PBEsol+U run on VTiO4 in Cmmm, -0.5% biaxial strain in the (010) plane finished: net magnetic moment = 0.2 μB/atom
HSE06@PBE run on WSrO4 in I41/amd, on the lattice of CaWO4 finished: calculated smallest direct gap = 6.341 eV
MACE-MPA-0 (machine-learned potential) run on HfTi7Si8 in Pm, +0.5% uniaxial strain along [010] finished: volume = 15 Å³/atom
CHGNet 0.3.0 (machine-learned potential) run on Al3Ta3N8 in P-6, at 10 GPa finished: volume = 12 Å³/atom
DFT-PBEsol run on La2LuAlO6 in C2/m finished: hole mass (harmonic mean over directions) = 1.357 m_e
PBE+D3(BJ) run on Ge2CO2 in I-4m2, -1.6% biaxial strain in the (001) plane finished: lowest optical phonon at the zone centre (negative if imaginary) = 161.9 cm⁻¹, mean electronic relative permittivity = 4.832
SevenNet-l3i5 (machine-learned potential) run on Pb6SeTe5 in P-3m1, +2% uniaxial strain along [11-20], other dimensions held finished: energy relative to the unstrained cell = 2.777 meV/atom, uniaxial stress, positive in tension = 1.262 GPa
DFT-r2SCAN run on Sn4Cu3Au in C2/m finished: density of states within about 0.2 eV of the Fermi level = 0.298 states/eV per atom
DFT-PBEsol run on ordered PbZr0.5Ti0.5O3 in I4mm finished: lattice constant a = 5.661 Å, lattice constant c = 8.309 Å, density = 8.100 g/cm³, mean distance to the nearest neighbour = 2.045 Å, shortest distance from Zr to its first shell of neighbours = 1.934 Å, longest distance from Zr to its first shell of neighbours = 2.350 Å
DFT-PBE run on face-centered cubic Co finished: density = 8.989 g/cm³, mean distance to the nearest neighbour = 2.488 Å, lattice constant a = 3.518 Å, mean distance from the Co site to its 12 nearest neighbours = 2.488 Å; vs expt.: density = 8.8 g/cm³ (fcc, 298 K), a = 3.54 Å (γ, fcc, high-temperature phase)
DFT-r2SCAN run on LaSnScTiO6 in F-43m, on the lattice of LaSnAlTiO6 (remark: doubtful) finished: hole mass (harmonic mean over directions) = 0.813 m_e
DFT-PBE run on CuLiBr2 in P4/mmm finished: density = 4.740 g/cm³, mean distance to the nearest neighbour = 2.721 Å, lattice constant a = 3.848 Å, lattice constant c = 5.448 Å, mean distance from the Br site to its 6 nearest neighbours = 2.722 Å
MACE-MPA-0 (machine-learned potential) run on Cs5Cl3Br2 in Cmmm, +1% uniaxial strain along [010] finished: volume = 39 Å³/atom
PBE+U run on CrCuCsF6 in C2/c finished: lattice constant a = 10.24 Å, lattice constant b = 10.76 Å, lattice constant c = 7.225 Å, β of the conventional cell = 132.7 °
DFT-PBE run on Li2NiW2O8 in P-1, +2% biaxial strain in the (010) plane finished: longest distance from W to its first shell of neighbours = 2.298 Å, strain normal to the (010) plane = -1.321 %
SevenNet-l3i5 (machine-learned potential) run on Cu2GeSe3 in Cm finished: shear modulus (Hill average) = 15.18 GPa, Young's modulus (Hill average) = 41.78 GPa, highest zone-centre vibration of the computed cell = 243.0 cm⁻¹, energy relative to the Cc order = 44.30 meV/atom, Poisson's ratio (Hill average) = 0.377, longitudinal speed of sound in a polycrystal = 3.770 km/s; vs expt.: Cu2GeSe3 (high-temperature cubic, F-43m): longitudinal speed of sound = 4.02 km/s (polycrystal, ultrasonic)
DFT-PBEsol run on hexagonal ReB2 in P63/mmc, +1% uniaxial strain along [1-100] finished: density of states within about 0.2 eV of the Fermi level = 0.211 states/eV per atom, energy relative to the unstrained cell = 1.687 meV/atom, uniaxial stress, positive in tension = 5.959 GPa
DFT-PBEsol run on α-Zr, +2% biaxial strain in the (10-10) plane finished: volume = 23 Å³/atom; vs expt.: unstrained Zr (P63/mmc): volume = 23.28 Å³/atom (diffraction)
LAK run on BiSbS3, 2D sheet (remark: doubtful) finished: electron affinity = 5.0 eV
SevenNet-l3i5 (machine-learned potential) run on RbCsFCl in P4mm (remark: without LO-TO splitting) finished: highest zone-center phonon frequency = 161 cm-1
DFT-PBEsol run on ordered ZnTe0.75S0.25 in Cm finished: calculated smallest direct gap = 0.627 eV
DFT-PBE run on m-HfO2 finished: hole mass (harmonic mean over directions) = 2.398 m_e
DFT-PBE run on Fe3Mo5Zr4 in C2/m, -1% uniaxial strain along [010] finished: net magnetic moment = 0.3 μB/atom
HSE06+D3(BJ) run on Hg2SSe in P3m1 (remark: doubtful: it includes the strain energy of another functional's geometry) finished: energy relative to the Pmc21 order = 4.709 meV/atom